Simulation summary

DFT-PBEsol gives the Rh5FeMg4 (101) surface (space group P4/mmm) (d_slab = 12.0 Å) a work function of 3.83 eV. HSE06+D3 gives VCl3 (space group P-31m) a volume of 23.7 Å³ per atom. Experiment gives VCl3 (R-3) a volume of 22.62 Å³/atom (diffraction). optPBE-vdW predicts that the (010) surface of Y3Ni2Si2 (space group Immm) (10.1 Å film) (remark: doubtful: it includes the strain energy of another functional's geometry) has a surface energy of 1.61 J/m². DFT-PBEsol gives a Mg atom occupying a Cu lattice site (site 5 of 5) in Cu11NiPt4 (space group Fmmm) (substitution level 1/22) a density of states within about 0.4 eV of the Fermi level of 0.618 states/eV per atom.